Computed values

crystal & symmetry & case & theory & remark & result & lab value \\
\hline
Hf2N2S & Immm & - & revPBE & - & computed VBM–CBM gap 2.08 eV & - \\
Cs$_2$LiLaF$_6$ & Fm$\bar{3}$m & - & SevenNet-0 (machine-learned potential) & - & volume 19.0 Å³ per atom & - \\
ScAlIn$_2$N$_4$ & P2/m & +1% equibiaxial strain in (001) & PBE & - & volume 11.7 Å³ per atom & - \\
β-tin Ge & I41/amd & - & PBE & - & volume 19.2 Å³ per atom & Ge (Fd-3m): volume 22.64 Å³/atom (298 K, diffraction) \\
PtCoCuAl & P4mm & - & PBE & - & volume 13.0 Å³ per atom & - \\
reidite (zirconium(IV) silicate) & - & - & SevenNet-0+D3(BJ) (machine-learned potential) & - & volume 10.0 Å³ per atom & volume 10.09 Å³/atom (diffraction) \\
InH$_2$F & P4/mmm & - & PBE & - & lattice parameter a 3.795 Å; unit-cell edge length c 4.348 Å; density ρ 3.602 g/cc; mean nearest-neighbor separation 1.967 Å & - \\
Ta$_5$NbC$_2$N$_4$ & Cm & -1.5% uniaxial deformation along [001] & r2SCAN & - & largest Ta–ligand distance in the first coordination shell 2.200 Å; average strain perpendicular to the loading direction 0.391 % & - \\
Ni2Ag3Cu2Ga & Pmmm & - & PBE & - & D(E$_F$) 0.309 states/eV per atom & - \\
CdHgTe$_2$ & Pmc2$_1$ & +3.6% strain along [100], no Poisson relaxation & r2SCAN & - & total energy per atom referenced to zero strain 7.648 meV atom⁻¹; σ$_{uniaxial}$ (tensile > 0) 1.969 GPa & - \\
In$_3$P$_2$As & Imm2 & +3% uniaxial deformation along [100] & GFN1-xTB (tight binding) & - & volume 27.2 Å³ per atom & - \\
AuMnSb & I$\bar{4}$m2 & - & SevenNet-0 (machine-learned potential) & doubtful & bulk modulus B 77 GPa & - \\
rocksalt titanium(IV) carbide & - & - & rVV10 & - & stiffness matrix element C44 164.4 GPa; ν (Hill average) 0.214; longitudinal sound speed in the polycrystalline material 9.986 km/s; S-wave velocity of the polycrystalline material 6.024 km/s; elastic Debye temperature θ$_D$ 909.9 K & C44 175 GPa, Poisson's ratio 0.185, longitudinal speed of sound 10.12 km/s (ceramic, ultrasonic pulse-echo), transverse speed of sound 6.1 km/s (ceramic, 96% dense, pulse-echo ultrasonic), Debye temperature 929 K (300 K) \\
ScGaN$_2$ & P3m1 & +1.8% [11$\bar{2}$0]/[0001] shear strain & LDA & - & effective mass of electrons 0.27 m0 & - \\
KMgBi & P4/nmm & - & PBEsol & - & stiffness matrix element C33 33.53 GPa; stiffness matrix element C44 9.98 GPa; ν (Hill average) 0.243; longitudinal sound speed in the polycrystalline material 2.955 km/s; S-wave velocity of the polycrystalline material 1.722 km/s; elastic Debye temperature θ$_D$ 177.5 K & Debye temperature 212 K (single crystal, calorimetric, T^3 term of heat capacity) \\
GaAlN$_2$ & P3m1 & +2% uniaxial deformation along [0001] & PBEsol & without LO-TO splitting & ω$_{max}$(Γ) 679 1/cm & - \\
indium(II) telluride (InTe) & Fm$\bar{3}$m & at 1 GPa & r2SCAN+D3(BJ) & - & volume 28.9 Å³ per atom & InTe (Fm-3m) at ambient pressure: volume 29.22 Å³/atom (diffraction) \\
Ga$_2$AlN$_3$ & P3m1 & biaxially strained by +3% in the (0001) plane, cell otherwise fixed & GW (G0W0@LDA) & - & computed E$_g$ (direct) 3.143 eV & Ga2AlN3 (alloy, P63mc): band gap 4.09 eV (film, photoluminescence peak) \\
PtNiGeSi & Pm & - & r2SCAN & - & density of electronic states g(E) within roughly 0.2 eV on either side of the Fermi level 0.269 states/eV per atom & - \\
Ga4Se3S & P3m1 & - & PET-OMAD-S+D3(BJ) (machine-learned potential) & - & volume 22.1 Å³ per atom & - \\
D022 TiAl3 & I4/mmm & at 6 GPa & PBEsol & - & lattice parameter a 3.755 Å; unit-cell edge length c 8.412 Å; density ρ 3.606 g/cc; mean nearest-neighbor separation 2.656 Å; shortest Ti–X distance (X in the first shell) 2.656 Å; largest Ti–ligand distance in the first coordination shell 2.819 Å & TiAl3 (I4/mmm) at ambient pressure: a = 3.846, c = 8.607 Å, density 3.4 g/cm³ \\
Mo2S3Te & P3m1 & - & LDA & doubtful: it includes the strain energy of another functional's geometry & formation energy -0.82 eV atom⁻¹ & - \\
FePTe$_3$ & - & sheet & LDA & doubtful: the gap is so narrow that the bands may be crossed or inverted & computed E$_g$ (direct) 0.218 eV & - \\
PrVO2S & P4/mmm & - & PET-OMat-S (machine-learned potential) & - & VRH shear modulus G 54.82 GPa; Young's modulus (Voigt–Reuss–Hill average) 143.8 GPa; stiffness matrix element C11 246.6 GPa; stiffness matrix element C12 140.7 GPa; stiffness matrix element C13 35.87 GPa; stiffness matrix element C33 241.9 GPa & - \\